{"formula": "Cd3Zn2Se2Te3", "sg": "Imm2", "xc": "HSE12s", "theoretical energy band gap [eV]": 1.54}
{"formula": "(010)-oriented monoclinic Pd4CuSn surface", "sg": "C2/m", "case": "8.6 Å film", "xc": "LDA", "theoretical energy band gap [eV]": 0.00}
{"formula": "WAu5Pd2", "sg": "Fmmm", "xc": "r²SCAN", "theoretical energy band gap [eV]": 0.00}
{"formula": "monoclinic TiPd2", "sg": "C2/m", "xc": "HISS", "theoretical energy band gap [eV]": 0.00}
{"formula": "orthorhombic YMn2PN", "sg": "Cmcm", "xc": "HSE12s", "theoretical energy band gap [eV]": 0.00}
{"formula": "RhPtNiGa", "sg": "F-43m", "xc": "N12", "theoretical energy band gap [eV]": 0.00}
{"formula": "BaRh2In", "sg": "P63/mmc", "case": "(10-10) surface, 8.0 Å film", "xc": "HSE06", "theoretical energy band gap [eV]": 0.00}
{"formula": "monoclinic Ta3WSe8", "sg": "Cm", "case": "two-dimensional (2D) nanosheet, 2 layers", "xc": "HSE06+D3(BJ)", "theoretical energy band gap [eV]": 0.00}
{"formula": "(100)-oriented tetragonal Cs2IrFCl5 surface", "sg": "I4mm", "case": "14.2 Å film", "xc": "HSE06", "theoretical energy band gap [eV]": 1.19}
{"formula": "(110)-oriented tetragonal Sc3PdNi2 surface", "sg": "P4/mmm", "case": "9.0 Å film", "xc": "HSE06", "theoretical energy band gap [eV]": 0.00}
{"formula": "Mg3Zr4", "sg": "P63/m", "case": "(0001) surface, 12.4 Å film", "xc": "HSE06", "theoretical energy band gap [eV]": 0.00}
{"formula": "monoclinic BiSbSeTe2", "sg": "Cm", "case": "two-dimensional (2D) nanosheet, 1 layer", "xc": "r²SCAN+D3(BJ)", "theoretical energy band gap [eV]": 0.90}
{"formula": "monoclinic ZrSn2S4Se2", "sg": "C2/m", "xc": "HSE06+D3", "theoretical energy band gap [eV]": 1.33}
{"formula": "trigonal PtSSe", "sg": "P-3m1", "case": "two-dimensional (2D) nanosheet, 4 layers", "xc": "HSE06+D3(BJ)", "theoretical energy band gap [eV]": 0.62}
{"formula": "(001)-oriented monoclinic RbHgSbSe3 surface", "sg": "P21/c", "case": "8.4 Å film", "xc": "HSE06", "theoretical energy band gap [eV]": 2.30, "experimental value": "bulk RbHgSbSe3 (P21/c): band gap 1.7 eV (powder, diffuse reflectance)"}
{"formula": "(10-10)-oriented hexagonal ZrCoZn surface", "sg": "P-62m", "case": "11.7 Å film", "xc": "PBEsol", "theoretical energy band gap [eV]": 0.00}